DFT results

We ran DFT-PBE on a free-standing 2D crystal of Al₄In₂Se₃Te₃ (remark: doubtful) and found that its electron affinity is 3.74 eV.
When Ge substituting for Al in a sheet of AlCl3 (12.5% Ge) is calculated with DFT-PBE, the ionization energy is 6.29 eV.
When a free-standing 2D crystal of CdI2-type HfS₂ (2 layers) is calculated with HSE06@PBE, the ionization energy is 6.86 eV.
When a (110) slab of α-W (6.7 Å film) is calculated with EAM (force field), the surface energy is 2.31 J/m2. When W (Im-3m) is measured, the mean surface energy is 2.8 J/m² (crystal-vapor).
We ran DFT-PBEsol on ZrGa2-type Al₂Ti and found that its density of states within about 0.2 eV of the Fermi level is 0.451 states/eV per atom.
We ran PBEsol+D3(BJ) on a (112̄0) slab of HgMg₂Te₅Zn₂ [No. 160] (6.8 Å film) and found that its surface energy is 0.59 J/m2.
We ran DFT-r2SCAN on Ge substituting for P (site 2 of 4) in B2Al3P4As [R3m] (1 in 16) (remark: doubtful: the moment doesn't fit the electron count, so bands are partly filled on this k-mesh) and found that its net spin moment of the cell is 0.556 μB and its largest spin moment on one atom is 0.032 μB.
When NiO₄Pt [No. 10] is calculated with rev-vdW-DF2, the energy of mixing from NiO2 and PtO2 in the P-3m1 structure is 21.44 meV/atom.
When a free-standing 2D crystal of Janus SSeSn (4 layers) is calculated with PBE+D3(BJ) (remark: doubtful), the electron affinity is 5.04 eV.
We ran DFT-PBE on a (101̄0) slab of L11 CuPt [No. 166] (5.5 Å film) and found that its work function is 5.12 eV.
When anti-Ruddlesden-Popper Ca₄OSb₂ is calculated with SevenNet-0 (machine-learned potential), the volume is 26.0 Å³/atom. In experiments on Ca4OSb2 (I4/mmm), the volume is 25.53 Å³/atom (diffraction).
We ran DFT-PBEsol on a (110) slab of F₃HMgZn [No. 63] (9.0 Å film) and found that its surface energy is 0.57 J/m2.